| compound | space group | case | expt. | method | result |
|---|---|---|---|---|---|
| β-WB | Cmcm | (130) surface | - | r²SCAN | γ_surf 2.5 J/m^2 |
| alpha-VNaO3 | C2/c | - | band gap 3.1 eV (powder, 295 K, diffuse reflectance) | r²SCAN | calculated bandgap 3.6 eV |
| PaBaO3 | Pm-3m | - | - | r²SCAN | volume 18 A^3/atom |
| Ag2Ba2Te3 | R-3m | - | - | HSE | calculated minimum direct band gap 2.12 eV; calculated band gap including spin-orbit coupling 1.82 eV |
| 1T-NiTe2 | - | - | density 7.575 g/cm³ (melonite, X-ray density) | rev-vdW-DF2 | crystal density 7.66 g/cc; formation energy with respect to competing phases -20 meV atom⁻¹; D(E_F) 0.57 per eV per atom |
| In2Si2O7 | C2/m | interstitial Fe | - | the study of a defect (r²SCAN, against HSE06's band edges) | formation energy of the defect with the Fermi level at mid-gap, under growth conditions that favour it 0.60 eV; ΔE_f of the interstitial (E_F at mid-gap, μ of the pure element) 0.60 eV |
| sulvanite-type TaCu3S4 | - | - | optical gap 2.7 eV (at an unstated temperature, by optical absorption) | HSE | calculated minimum direct band gap 3.48 eV; calculated band gap including spin-orbit coupling 2.93 eV; crystal density 4.78 g/cc; formation energy with respect to competing phases -88 meV atom⁻¹ |
| ZrSrTeO6 | P312 | - | - | a symmetry test for polarity (on r²SCAN's structure) | intrinsic coercive field 0 MV/cm |